Computed values

Q: What does optPBE-vdW give for Zn2CdGe3As6 (C2)?
A: The volume is 24.9 Å³ per atom.

Task: estimate the DFT (PBEsol) result for ordered SrLaNa0.5Li0.5SSe2 (Amm2).
Answer: hole mass (harmonic mean over directions) 0.801 m_e, shear modulus (Hill average) 18.26 GPa, Young's modulus (Hill average) 48.09 GPa, highest zone-centre vibration of the computed cell 414.4 cm⁻¹, Poisson's ratio (Hill average) 0.317 and longitudinal speed of sound in a polycrystal 3.834 km/s

Q: What does PBE0 give for ordered CdSi0.5Ge0.5P0.5As1.5 (P1) (lattice fixed to that of Zn2SiGePAs3)?
A: The theoretical smallest direct gap is 2.565 eV.

Task: estimate the M06-SX result for Pb3Zr2SnO9 (P3m1) (on the lattice of Pb3Zr2TiO9).
Answer: theoretical smallest direct gap 4.435 eV

Q: What does DFT (PBEsol) give for Be4CdZn3S8 (P3m1)?
A: The elastic constant C13 is 46.34 GPa, the elastic constant C33 is 188.4 GPa, the elastic constant C44 is 33.50 GPa, the Poisson's ratio (Hill average) is 0.289, the longitudinal speed of sound in a polycrystal is 6.102 km/s and the transverse speed of sound in a polycrystal is 3.322 km/s.

Q: What does r2SCAN meta-GGA give for TaZrMo4 (F-43m)?
A: The volume is 17.6 Å³ per atom.

Q: What does DFT-LDA give for GaAl2N3 (P-3m1) (sheared by +1.2% between the [0001] and [1-100] axes)?
A: The theoretical band gap is 2.69 eV.
Experiment gives GaAl2N3 (alloy, P63mc) a band gap of 4.87 eV (film, optical transmittance and reflectance).

Task: estimate the r2SCAN meta-GGA result for PbLa2SnO6 (R3).
Answer: volume 16.2 Å³ per atom

Q: What does DFT (PBEsol) give for Al2BP3 (P3m1) (+3% strain applied along the [0001] axis) (remark: without LO-TO splitting)?
A: The highest zone-center phonon is 673 cm⁻¹.

Q: What does r2SCAN meta-GGA give for CsPbCl3 (R-3c)?
A: The volume is 35.7 Å³ per atom.
As measured, CsPbCl3 (Pm-3m) has a volume of 35.22 Å³/atom (diffraction).

Task: estimate the DFT (PBEsol) result for NbVIr2 (P4/mmm).
Answer: formation energy -0.53 eV per atom

Task: estimate the HSE06 hybrid DFT result for Mg2CdSc6Zn3 (Cmmm).
Answer: volume 20.8 Å³ per atom

Q: What does MN12-SX give for germanane (GeH) (P-3m1)?
A: The theoretical band gap is 0.64 eV.

Q: What does BLYP give for KIrSe2 (R-3m)?
A: The hole mass (harmonic mean over directions) is 0.968 m_e.

Q: What does DFT-LDA give for Ta2CuAl (I4/mmm) (remark: without LO-TO splitting)?
A: The highest zone-center phonon is 374 cm⁻¹.

Task: estimate the rVV10 result for V2CSe2 (R-3m) (remark: without LO-TO splitting).
Answer: highest zone-center phonon 577 cm⁻¹